r2SCAN run on HfAl2Mn3 [P4/mmm], +3.6% shear strain between [100] and [001] finished: lowest q = 0 optical phonon frequency ν_opt (minus sign if imaginary) = 114.5 cm-1
PET-OMat-S (machine-learned potential) run on Be2LiNaAs2 [#164] finished: lowest q = 0 optical phonon frequency ν_opt (minus sign if imaginary) = 70.90 cm-1
r2SCAN run on ZnNiRuY2 [#44], under biaxial strain of -1% in the (001) plane finished: lowest q = 0 optical phonon frequency ν_opt (minus sign if imaginary) = 91.30 cm-1
PBEsol run on YSc2N3 [#59] (remark: doubtful) finished: lowest q = 0 optical phonon frequency ν_opt (minus sign if imaginary) = 131.9 cm-1
PBEsol run on Al3PAs2 [#139] finished: lowest q = 0 optical phonon frequency ν_opt (minus sign if imaginary) = 50.05 cm-1
PBEsol run on Ga3V2Ti [#65], -2.4% axial strain in the [010] direction finished: lowest q = 0 optical phonon frequency ν_opt (minus sign if imaginary) = 167.7 cm-1
PBEsol run on InCuMg2Se4 [#121] finished: lowest q = 0 optical phonon frequency ν_opt (minus sign if imaginary) = 60.78 cm-1
PBEsol run on Cu2LaP2 [#139] finished: lowest q = 0 optical phonon frequency ν_opt (minus sign if imaginary) = 108.1 cm-1, ρ_ph(300 K) in the ab plane = 40.86 uOhm cm, phonon-induced electrical resistivity in the c direction at 300 K = 20.05 uOhm cm, electron-phonon coupling constant λ = 0.508, electron mean free path at 300 K = 5.661 nm
r2SCAN run on rhombohedral Al4C3 [R-3m] finished: lowest q = 0 optical phonon frequency ν_opt (minus sign if imaginary) = 178.0 cm-1, average κ_L at 300 K = 29.21 W m⁻¹ K⁻¹, basal-plane (⊥ c) lattice thermal conductivity at T = 300 K = 29.90 W m⁻¹ K⁻¹, lattice contribution to the c-axis thermal conductivity at 300 K = 27.85 W m⁻¹ K⁻¹, κ_l,avg (300 K, no isotope scattering) = 29.27 W m⁻¹ K⁻¹
SevenNet-0 (machine-learned potential) run on Cu2Sc2Ba3O5Te2 [#139] finished: lowest q = 0 optical phonon frequency ν_opt (minus sign if imaginary) = -44.09 cm-1
r2SCAN run on SnSrO3 [#74], strained +4.5% in shear between [001] and [100] finished: lowest q = 0 optical phonon frequency ν_opt (minus sign if imaginary) = 41.44 cm-1, mean clamped-ion dielectric constant = 3.975, isotropically averaged refractive index n(λ → ∞) = 1.994
PBEsol run on ZnBaTe2O7 [#40] finished: lowest q = 0 optical phonon frequency ν_opt (minus sign if imaginary) = 56.74 cm-1, mean clamped-ion dielectric constant = 4.438, isotropically averaged refractive index n(λ → ∞) = 2.107
HSE06 run on Zn4AgInY6 [#139] finished: lowest q = 0 optical phonon frequency ν_opt (minus sign if imaginary) = 39.34 cm-1
r2SCAN run on ZnAs [Pbca] finished: lowest q = 0 optical phonon frequency ν_opt (minus sign if imaginary) = 57.48 cm-1, average κ_L at 300 K = 3.395 W m⁻¹ K⁻¹, κ_l,avg (300 K, no isotope scattering) = 3.412 W m⁻¹ K⁻¹; vs experiment: thermal conductivity = 2 W/(m K) (295 K, total conductivity measured at 2-400 K)
r2SCAN run on ZrSiO4 [#141], under biaxial strain of +1.5% in the (110) plane finished: lowest q = 0 optical phonon frequency ν_opt (minus sign if imaginary) = 146.7 cm-1, mean clamped-ion dielectric constant = 3.903, isotropically averaged refractive index n(λ → ∞) = 1.976; vs experiment: unstrained ZrSiO4 (zircon, I41/amd): electronic permittivity = 3.84 (above 10^12 Hz), refractive index = 1.925 (at 589 nm)
SevenNet-l3i5 (machine-learned potential) run on ordered RuAl0.75In2.25 [#1], under biaxial strain of -1.2% in the (001) plane finished: lowest q = 0 optical phonon frequency ν_opt (minus sign if imaginary) = 31.66 cm-1
HSE06 run on 1T-PdTe2, -2% axial strain in the [11-20] direction finished: lowest q = 0 optical phonon frequency ν_opt (minus sign if imaginary) = 62.29 cm-1
GFN1-xTB (tight binding) run on MoNb3S5Se3 [#156] (remark: doubtful: it relaxed to a cell whose proportions differ from the given one's by over 8%) finished: lowest q = 0 optical phonon frequency ν_opt (minus sign if imaginary) = -28.74 cm-1
SevenNet-0 (machine-learned potential) run on Pb3CdTeSSe2 [#38] finished: lowest q = 0 optical phonon frequency ν_opt (minus sign if imaginary) = -36.37 cm-1
r2SCAN run on InAg2NaCl6 [#146] finished: lowest q = 0 optical phonon frequency ν_opt (minus sign if imaginary) = 39.21 cm-1, mean clamped-ion dielectric constant = 3.356, isotropically averaged refractive index n(λ → ∞) = 1.832
PET-OMat-S (machine-learned potential) run on Cu2Ni3W [#123] finished: lowest q = 0 optical phonon frequency ν_opt (minus sign if imaginary) = 94.27 cm-1
r2SCAN run on Au2Cs3Br [#71], at 2 GPa finished: lowest q = 0 optical phonon frequency ν_opt (minus sign if imaginary) = 16.08 cm-1
PBEsol run on GaInCaTe2S2 [#1] finished: lowest q = 0 optical phonon frequency ν_opt (minus sign if imaginary) = 56.11 cm-1, mean clamped-ion dielectric constant = 7.422, isotropically averaged refractive index n(λ → ∞) = 2.724
HSE06 run on ZnPtZr4 [#65] finished: lowest q = 0 optical phonon frequency ν_opt (minus sign if imaginary) = 17.56 cm-1